Crystal; Space group; System; experimental value; Method; Calculated electronic band gap [eV]
Mg2Zn3CdO6; Cm; -; -; DFT (PBEsol); 1.14
germanium disulfide-II; -; -; GeS2 (amorphous): optical gap 3.07 eV (298 K, Tauc gap); DFT (r2SCAN); 2.75
SnSSe; -; 2D form, uniaxial strain of +1.5% in the sheet plane, transverse to the shortest primitive vector; -; PBEsol+D3(BJ); 0.84
Ge3Si3N8; C2; -; -; HSE06@PBE; 4.47
Ti2SnBaO6; P4/mmm, no. 123; -; -; PBE+U; 1.82
cubic cesium tin bromide; Pm-3m, no. 221; -; -; DFT (PBEsol); 0.26
Ca2H3PO6; P-62m, no. 189; +2.4% strain applied along the [0001] axis; -; PBE0@PBE; 4.24
NaCl-type barium sulfide; -; -; band gap 3.8 eV (rock salt, indirect); LAK; 2.75
HfSiC2; P63mc, no. 186; biaxial ε_∥ = -1.5%, (0001) plane; -; HSE06@PBE; 1.46
Ti2SrBaSe6; P4/mmm, no. 123; at 8 gigapascals; -; revPBE; 0.00
MnS2; Pnnm; +4.5% biaxial strain in the (001) plane; unstrained MnS2 (Pa-3): band gap 2.0 eV (approximate value quoted from Zhou et al.); RPBE; 0.00
zirconium titanate; I-4m2, no. 119; -; ZrTiO4 (alloy, Pbcn): band gap 3.65 eV (diffuse reflectance at room temperature); r2SCAN+rVV10; 2.59
NbTaLi2O6; R3, no. 146; +2.25% shear, axes [11-20] and [0001]; -; hybrid DFT (HSE06); 4.87
Ba2HgTeO6; Fm-3m; -; -; revPBE; 0.00
ZnCdSe2; Cm, no. 8; -; ZnCdSe2 (alloy, F-43m): band gap 2.1 eV (experimental value quoted from Adachi's 2009 compilation); DFT (r2SCAN); 1.34
2H-WSe2; P63/mmc; -4.5% biaxial strain in the (0001) plane, other dimensions held; WSe2 (P63/mmc): band gap 1.2 eV (n-type); DFT (LDA); 0.66